TiCo2Ge (Fm-3m), -1% biaxial strain in the (110) plane by mTASK => net magnetic moment μ 0.50 μB per atom [measured: TiCo2Ge (Fm-3m): net moment 0.497 μB/atom (roughly, at 2 K, by SQUID magnetometry, on a polycrystal)]
Ta2MoVS8 (Pmm2) by HSE06+D3(BJ) => net magnetic moment μ 0.17 μB per atom
YFeOSe2 (C2/m) by DFT (PBEsol) => net magnetic moment μ 0.25 μB per atom
Mn4Fe2GeSi (P-4m2) by DFT (PBEsol) (remark: doubtful) => net magnetic moment μ 0.51 μB per atom
ScV3O6 (R3) by OFR2 => net magnetic moment μ 0.60 μB per atom
Zr3FeO (Pm-3m) by DFT (LDA) (remark: not the ground state) => net magnetic moment μ 0.44 μB per atom
LaBiFeAlO6 (R3) by TPSS (remark: not the ground state) => net magnetic moment μ 0.10 μB per atom
MnFe3 (Pm-3m) by hybrid DFT (HSE06) => net magnetic moment μ 3.27 μB per atom
Mn3Pd2 (P4/mmm) by optB88-vdW+SOC (remark: not the ground state; doubtful) => net magnetic moment μ 1.83 μB per atom
L12 Fe3Ge, +1.6% biaxial strain in the (001) plane by mBEEF => net magnetic moment μ 1.90 μB per atom [measured: unstrained Fe3Ge (cubic, Pm-3m): saturation moment per atom 1.65 μB]
Heusler MnCo2Sn, +3% uniaxial strain along [110], other dimensions held by r2SCAN+rVV10 => net magnetic moment μ 1.32 μB per atom [measured: unstrained MnCo2Sn (Fm-3m): saturation moment per atom 1.27 μB (saturation magnetisation)]
TaCo (Pm-3m), on the lattice of VCo by DFT (r2SCAN) => net magnetic moment μ 0.88 μB per atom